DFT results

## rhombohedral ScSbO2 (R-3m)
r²SCAN results
mass density: 5.45 g cm⁻³
decomposition energy (negative if stable): 180 meV atom⁻¹
cohesion energy: 5.59 eV atom⁻¹
DOS at the Fermi level: 0.11 per eV per atom

## tetragonal HfGeO4 (I41/a)
G0W0@r2SCAN results
min. Eg^dir (G0W0, r2SCAN start): 6.97 eV
G₀W₀/r²SCAN gap difference Eg(direct) − Eg(fundamental): 0.11 eV

## Pt5Hg4Bi4 (R-3m)
r²SCAN results
magnetic moment per atom: 0.00 Bohr magnetons per atom

## monoclinic TlRhO2(OH)2 (C2/c)
r2SCAN+rVV10 results
mass density: 7.28 g cm⁻³
decomposition energy (negative if stable): 38 meV atom⁻¹
cohesion energy: 3.99 eV atom⁻¹

## tetragonal MgGa2GeP4 (I-42m)
r²SCAN results
calculated E_gap: 1.74 eV

## Tl5Te3 (I4/mcm), (100) surface
r2SCAN+rVV10 results
surface energy per unit area: 0.38 J m⁻²

## As2S3 (Pmn21), P on S's site
the study of a defect (r2SCAN+rVV10, against HSE06's band edges) results
formation energy of the defect with the Fermi level at mid-gap, under growth conditions that favour it: 2.08 eV

## trigonal Sc3SbS6 (P-3)
r2SCAN+rVV10 results
ΔEf: -1.67 eV atom⁻¹

## tetragonal NaLi2VO4 (I-42m), neutral oxygen monovacancy (v_{O}), O-rich
r2SCAN+U results
formation energy E_f: 5.55 eV

## rhombohedral LiGe2(AsO4)3 (R-3c), (10-14) slab
band alignment in G0W0 (on r2SCAN's bands) results
G0W0 ionization potential: 9.71 eV
electron affinity χ of the lowest-energy surface from G_0W_0: 4.19 eV

## bismuthinite (Bi2S3) (Pnma)
r2SCAN+rVV10 results
volume: 25.1 A^3/atom
observed: volume = 25.36 Å³/atom (diffraction)

## trigonal Ba2Zn7(AsO4)6 (P-3)
r²SCAN results
volume: 14.6 A^3/atom

## Cs2P2S6 (Immm), (010) surface
r²SCAN results
surface energy per unit area: 0.14 J m⁻²

## ZnB2O4 (I-4)
r2SCAN+U results
ΔEf: -2.40 eV atom⁻¹

## hexagonal ThPtIn (P-62m)
r²SCAN results
compression modulus: 123 GPa

## TaSbO4F2 (P32)
HSE results
calculated E_gap: 5.06 eV

## orthorhombic ordered Mg0.75Zn0.25S (Pmn21)
r²SCAN results
ΔEf: -1.48 eV atom⁻¹

## orthorhombic Lu2Mo3O12 (Pbcn)
r²SCAN results
compression modulus: 31 GPa

## monoclinic Hf9N10 (C2/m)
r²SCAN results
compression modulus: 256 GPa

## cubic YOF (F-43m)
r2SCAN+U, at the ground state's structure results
estimated depth of the Ce³⁺ 5d level below the conduction band edge: 1.01 eV

## trigonal K2Ni9In2Sn5 (P-3m1)
r2SCAN+rVV10 results
remark: the magnetic order is undecided
magnetic moment per atom: 0.03 Bohr magnetons per atom

## rhombohedral Mn2GaB2 (R-3m)
BEEF-vdW results
site magnetic moment (max.): 2.01 μ_B
magnetization: 0.00 T
magnitude of the spin polarization at the Fermi level: 0.00 %
energy of the lowest non-ferromagnetic order relative to the ferromagnetic state: -36 meV per magnetic atom

## rhombohedral Al3W8N16 (R-3m)
r²SCAN results
elastic shear modulus: 227 GPa
elastic modulus: 552 GPa

## tetragonal BaIrSi3 (I4mm), neutral barium monovacancy (V_{Ba})
r²SCAN results
vacancy-induced change in total magnetic moment: 0.00 μ_B

## orthorhombic In2VO4(PO4) (Amm2)
r²SCAN results
compression modulus: 90 GPa

## orthorhombic In4Al2O9 (Cmcm)
the study of doping limits (r2SCAN, against HSE06's band edges) results
upper limit of the Fermi level under n-type doping, measured down from the CBM: -1.14 eV

## cubic CoIr3 (Pm-3m)
r²SCAN results
mass density: 19.49 g cm⁻³
decomposition energy (negative if stable): 42 meV atom⁻¹
cohesion energy: 6.48 eV atom⁻¹
DOS at the Fermi level: 0.90 per eV per atom

## trigonal HfZrGeO6 (P321)
r²SCAN results
elastic shear modulus: 89 GPa
elastic modulus: 234 GPa

## rhombohedral WB6O12 (R-3), beryllium atom occupying a boron lattice site (Be_{B})
derived from HSE06, and from the study of a defect (r2SCAN+rVV10, against HSE06's band edges) results
energy separation between the dopant's acceptor level and the closer band edge: 1.56 eV

## Ir2Cu2Zn3 (Ibam)
r²SCAN results
volume: 13.4 A^3/atom

## monoclinic BaSrCoUO6 (P21)
r2SCAN+U results
calculated Eg^dir: 1.79 eV

## tetragonal Li2AgAlAs2 (P42/nnm)
r2SCAN+rVV10 results
mass density: 4.53 g cm⁻³
cohesion energy: 3.12 eV atom⁻¹
DOS at the Fermi level: 0.149 per eV per atom